beta-tin Si (space group I4$_1$/amd) by DFT (PBE) => volume per atom 15.4 Å³/atom [lab value: Si (Fd-3m): volume 20.02 Å³/atom (diffraction)]
trigonal B$_2$NP (space group P3m1) by r2SCAN meta-GGA => hole conductivity effective mass (directional harmonic mean) 0.310 mₑ, VRH shear modulus G 194.1 GPa, Hill-averaged Young's modulus 451.9 GPa, C$_{11}$ 464.7 GPa, C$_{12}$ 103.7 GPa
PbSi9 (space group R3m) by GFN1-xTB (tight binding) => volume per atom 23.7 Å³/atom
cubic niobium phosphide (NbP) (space group F-43m) by revPBE => calculated energy band gap 0.00 eV [lab value: NbP (I41md): band gap 0 eV (a metal, no gap)]
vacancy-ordered double perovskite PbCs$_2$Cl$_6$ (space group Fm-3m) by DFT-LDA => Poisson's ratio (Voigt–Reuss–Hill average) 0.286, longitudinal sound speed in the polycrystalline material 2.713 km s⁻¹, polycrystalline shear wave velocity 1.486 km s⁻¹, Debye temperature from elastic wave velocities 161.6 K
c-ZrO$_2$ by MACE-MPA-0+D3(BJ) (machine-learned potential) => ΔE$_f$ -3.53 eV atom⁻¹ [lab value: ZrO2 (phase not stated): formation enthalpy -1101.3 kJ/mol (298 K)]
rhombohedral CdCaC$_2$O$_6$ (space group R-3) by DFT (PBE) => electron band mass 0.84 mₑ
monoclinic Ni$_2$AuAg intermetallic (space group C2/m), collinear AFM, moments changing sign from one (010) plane to the next by r2SCAN+rVV10 => total magnetic moment per atom 0.00 Bohr magnetons per atom
tetragonal NbNaO$_3$ (space group P4/mbm), -1% equibiaxial strain in (100) by DFT-LDA => calculated minimum direct band gap 1.909 eV [lab value: unstrained NbNaO3 (Pbcm): smallest direct gap 4.45 eV (295 K, spectroscopic ellipsometry)]
tetragonal MnFePt$_6$ intermetallic (space group P4/mmm), [110] axis strained by +1.5%, remaining dimensions unchanged by PET-OMat-S (machine-learned potential) => E(ε) − E(0) 3.101 meV per atom, uniaxial stress (tension positive) 4.340 GPa
monoclinic strontium hafnium ruthenium silicide (SrHfRu$_4$Si$_4$) (space group C2/m) by DFT (PBEsol) => N(E) within ~0.2 eV of E$_F$ 0.494 states/eV per atom
tetragonal barium strontium titanium oxide (BaSrTi$_2$O$_6$) (space group P4/mmm) by DFT (PBE) => ΔE$_f$ -3.12 eV atom⁻¹
PbMgS2 (space group R3m), at 2 GPa by TPSS => calculated minimum direct band gap 1.714 eV
NbMoN2 (space group P-3m1) by DFT-LDA (remark: doubtful: it includes the strain energy of another functional's geometry) => ΔE$_f$ -1.12 eV atom⁻¹
orthorhombic HfSi$_2$O$_6$ (space group C222), [100]–[001] shear strain: +3.6% by DFT (PBEsol) => nearest-neighbor distance averaged over all atoms 1.657 Å, shortest Si–neighbor distance in the first coordination shell 1.619 Å, maximum first-shell bond length around silicon 1.627 Å
rhombohedral Hf$_3$Si$_3$N$_8$ (space group R3) by GLLB-SC (remark: doubtful) => electron band mass 0.97 mₑ
In3GaSe4 (space group P3m1) by PBE+D3(BJ) => volume per atom 28.2 Å³/atom
tetragonal aluminum niobium oxide (AlNbO$_4$) (space group P-4m2) by rSCAN (remark: doubtful: it includes the strain energy of another functional's geometry) => ΔE$_f$ -2.92 eV atom⁻¹
hexagonal ZnSe by PET-OMat-S+D3(BJ) (machine-learned potential) => Debye temperature from elastic wave velocities 266.9 K [lab value: ZnSe (F-43m): Debye temperature 276 K (calorimetric, T→0 limit from published cryogenic heat capacities)]
orthorhombic strontium hafnium zirconium oxide (Sr$_2$HfZrO$_6$) (space group Amm2) by SevenNet-0 (machine-learned potential) => ΔE$_f$ -3.31 eV atom⁻¹
monoclinic GeSi$_3$O$_8$ (space group C2/m) by WC => hole conductivity effective mass (directional harmonic mean) 1.270 mₑ
tetragonal Co$_{15}$Al$_4$ intermetallic (space group P4/mmm) by LAK (remark: doubtful: it includes the strain energy of another functional's geometry) => ΔE$_f$ 0.00 eV atom⁻¹
MgCuP (space group Pnma), +1% biaxial strain in the (100) plane by SevenNet-l3i5 (machine-learned potential) => lowest ω$_{opt}$(Γ) (< 0 if imaginary) 66.64 cm⁻¹
orthorhombic tantalum vanadium oxide (TaVO$_4$) (space group Cmmm) by r2SCAN meta-GGA => mass density 7.370 g/cm3, nearest-neighbor distance averaged over all atoms 1.987 Å, cell length a 6.574 Å, length of lattice vector b 6.695 Å, unit-cell edge length c 3.029 Å, average distance from the V site to its 6 nearest neighbors 2.019 Å